DFT (r2SCAN) run on Co1 Cu5 Pt1 [R3m], biaxially strained by -1.2% in the (0001) plane finished: atomic volume = 12.0 Å^3/atom
mBEEF run on antiperovskite Ba3SnO [Pm-3m], +3.6% biaxial strain in the (110) plane finished: atomic volume = 34.7 Å^3/atom; vs experiment: unstrained Ba3SnO (Pm-3m): volume 32.34 Å³/atom (diffraction)